HSE06+D3(BJ) gives a sheet of Nb2Se3 in P3m1 (1 layer) (remark: doubtful) a work function φ of 5.31 eV.
hybrid DFT (HSE06) gives Zr on the Hf site (Zr(Hf)) in SnPd9Hf2 in P4/mmm (1 out of 4) a density of states N(E) averaged over approximately EF ± 0.4 eV of 0.134 states/eV per atom.
hybrid DFT (HSE06) gives Ti on the Hf site (Ti(Hf)) in ZnNiPtHf in F-43m (25% Ti substitution) a density of states N(E) averaged over approximately EF ± 0.4 eV of 0.461 states/eV per atom.
DFT (PBEsol) gives the (0001) surface of trigonal Te in P3121 (15.9 Å film) a work function φ of 4.45 eV. Experimentally, Te (A8, P3121) has a work function of 4.76 eV (photoelectric).
DFT (PBEsol) predicts that Zr on the Ti site (Zr(Ti)) (site 3 of 4) in Ti2WC2Si in P3m1 (1 out of 16) (remark: doubtful: the cells may differ in a second way, such as a distortion that only some of them made, so their differences needn't come from the stated change) has a density of states N(E) averaged over approximately EF ± 0.4 eV of 0.379 states/eV per atom.
DFT (r2SCAN) gives the (100) surface of VRu4Ge3 in I4/mmm (4.2 Å film) a surface energy γ of 1.55 J/m^2.
r2SCAN+rVV10 gives TaNO in I41md a volume per atom of 13.0 A^3/atom. In experiments on TaNO (P21/c), the volume is 10.76 Å³/atom (diffraction).
DFT (r2SCAN) gives the (100) surface of MgLaCuGa2 in I-4m2 (6.4 Å film) a density of states N(E) averaged over approximately EF ± 0.2 eV of 0.655 states/eV per atom.
PET-OMAD-S (machine-learned potential) predicts that CaZrP in P4/nmm (remark: without LO-TO splitting) has a maximum zone-center phonon frequency (no LO-TO splitting) of 271 cm⁻¹.
TM gives Te on the Al site (Te(Al)) in TiSi2-type Al2Ru (1 out of 32) a total spin moment ms of the cell of 0.983 μ_B and a largest local magnetic moment (spin contribution) of 0.151 μ_B.
DFT (PBEsol) gives VTi2B2 in P4/mbm a density of states N(E) averaged over approximately EF ± 0.4 eV of 0.879 states/eV per atom.
DFT (r2SCAN) gives a (11-20) film of InGa4Bi (about 7 Å thick, with Zn for the outermost Ga) a density of states N(E) averaged over approximately EF ± 0.2 eV of 0.443 states/eV per atom.